DFT results

Task: estimate the HSE06 hybrid DFT result for ScKSe2 in R-3m.
Answer: calculated minimum vertical band gap 3.131 eV

Task: estimate the r2SCAN meta-GGA result for GaInCuAuTe2Se2 in P1 (remark: doubtful: this method may have relaxed the cell to another structure than the given one).
Answer: highest Γ-point phonon frequency of the simulation cell 234.9 1/cm

Task: estimate the PET-MAD-S 1.6 (machine-learned potential) result for GaZn2Cu in P4/mmm.
Answer: C11 77.61 GPa, C12 91.99 GPa, C13 74.12 GPa, C33 184.3 GPa and C44 56.75 GPa

Q: What does PET-OMat-S (machine-learned potential) give for AlBN2 in Pmn21?
A: The cell volume per atom is 8.1 Å3/atom.

Q: What does r2SCAN meta-GGA give for 2H-GaAs (biaxially strained by +3% in the (11-20) plane)?
A: The lowest optical phonon frequency at Γ (imaginary shown as negative) is 63.72 1/cm.

Q: What does rev-vdW-DF2 give for Sr2Ba2AsSe2I in P2/m?
A: The CBM effective mass is 0.39 m_0.

Task: estimate the r2SCAN+D4 result for BiSrCsBr6 in P312 (+1.6% (11-20) biaxial strain, out-of-plane dimension fixed).
Answer: calculated E_gap 4.06 eV

Q: What does DD-RSH-CAM give for chalcostibite CuSbS2 (+1% strain along [001], no Poisson relaxation)?
A: The calculated E_gap is 1.69 eV.
Measurements on CuSbS2 (Pnma) find an optical gap of 1.5 eV (surface oxidised to antimony oxide, optical measurements).

Q: What does r2SCAN meta-GGA give for LaLu3N2Se2F2 in Cm (-1% biaxial strain in the (010) plane)?
A: The first-shell N bond distance (max.) is 2.343 Å and the lattice strain perpendicular to the (010) planes is 0.565 %.

Task: estimate the r2SCAN meta-GGA result for BaSr2HfSn2O9 in P3m1.
Answer: cell volume per atom 13.8 Å3/atom

Task: estimate the r2SCAN+SOC result for Ir3V in P6_3/mmc.
Answer: cell volume per atom 13.8 Å3/atom
Measurements on Ir3V (Pm-3m) find a volume of 13.85 Å³/atom (diffraction).

Task: estimate the HSE06+D3(BJ) result for Ta2Ti2SeS in Imma.
Answer: calculated E_gap 0.00 eV

Task: estimate the r2SCAN meta-GGA result for SnGaZn2Ba in Fmm2.
Answer: cell volume per atom 23.8 Å3/atom

Task: estimate the rMS-RPBEl result for Ca2LiAsO in P4/mmm.
Answer: m_h* (harmonic average over directions) 0.214 m_0

Q: What does DFT (PBEsol) give for MgPb4TeSe4 in I4/m?
A: The Debye characteristic temperature from elastic data is 199.9 K.

Q: What does AM05 give for CrB4 in Immm?
A: The ΔE_f is -0.35 eV/atom.

Q: What does SCAN+rVV10 give for WTaS3Te in P3m1?
A: The DOS near E_F (about ±0.2 eV) is 0.430 states/eV per atom.

Q: What does r2SCAN meta-GGA give for Ga2Cu2Se3S in C2?
A: The CBM effective mass is 0.10 m_0.

Task: estimate the r2SCAN meta-GGA result for Al2NP in R3m (external pressure of 5 GPa).
Answer: cell length a 3.409 Å, lattice constant c 17.19 Å, ρ_calc 2.849 g/cc, average distance from each atom to its closest neighbor 2.004 Å, shortest N–X distance (X in the first shell) 1.880 Å and first-shell N bond distance (max.) 2.034 Å

Q: What does r2SCAN meta-GGA give for SnZn2GeAs4 in I-4?
A: The calculated minimum vertical band gap is 0.477 eV.

Q: What does PET-OMat-S (machine-learned potential) give for Ir6WTa in P-6m2?
A: The C44 is 158.4 GPa, the ν (Hill average) is 0.261, the polycrystalline longitudinal sound velocity is 5.226 km/s, the polycrystalline transverse sound velocity is 2.974 km/s and the Debye characteristic temperature from elastic data is 400.0 K.

Q: What does r2SCAN meta-GGA give for In2LaRbCl6 in R3 (biaxially strained by +0.8% in the (10-10) plane)?
A: The cell volume per atom is 36.1 Å3/atom.

Q: What does HSE06 hybrid DFT give for B19 PtNb (remark: doubtful: it includes the strain energy of another functional's geometry)?
A: The ΔE_f is -0.76 eV/atom.

Task: estimate the LDA+SOC result for LuNaPoTe in R3m (1/1 superlattice) (remark: doubtful: it includes the strain energy of another functional's geometry).
Answer: ΔE_f -1.03 eV/atom

Task: estimate the DFT (PBEsol) result for Pd3YMg2 in P4/mmm.
Answer: electron-phonon resistivity at 300 K 10.0 μΩ-cm

Task: estimate the RPA@r2SCAN result for PtTa in P4/mmm.
Answer: ΔE_f -0.67 eV/atom

Task: estimate the PBEsol+DMFT result for IrFe4 in I4/m (+1% [110] uniaxial strain).
Answer: largest long-lived d-shell local moment in the paramagnetic state 2.209 μ_B and largest unscreened (instantaneous) d-shell local moment 2.582 μ_B

Task: estimate the rVV10 result for ZrHfSe3Te in P3m1 (biaxially strained by -1% in the (0001) plane).
Answer: DOS near E_F (about ±0.2 eV) 0.209 states/eV per atom, energy relative to the unstrained structure 1.875 meV/atom and avg. in-plane stress (+ = tension) -1.048 GPa

Task: estimate the PET-OMAD-S (machine-learned potential) result for Cr3Ge in Pm-3n (-3% (001) biaxial strain, out-of-plane dimension fixed) (remark: without LO-TO splitting).
Answer: highest-frequency Γ mode without LO–TO splitting 383 1/cm

Q: What does DFT-LDA give for CaBaF2 in R-3m?
A: The G_VRH is 19.45 GPa, the Young's modulus E in the Hill approximation is 52.10 GPa, the C11 is 84.24 GPa, the C12 is 42.56 GPa, the C13 is 37.32 GPa and the C33 is 83.65 GPa.

Task: estimate the Stillinger-Weber (force field) result for Hg3Cd2SSe4 in R3m (remark: without LO-TO splitting).
Answer: highest-frequency Γ mode without LO–TO splitting 352 1/cm

Task: estimate the r2SCAN meta-GGA result for WRh3 in P63/mmc.
Answer: cell length a 5.465 Å, lattice constant c 4.342 Å, ρ_calc 14.57 g/cc and average distance from each atom to its closest neighbor 2.682 Å
Experiment gives it a = 5.453, c = 4.35 Å (diffraction).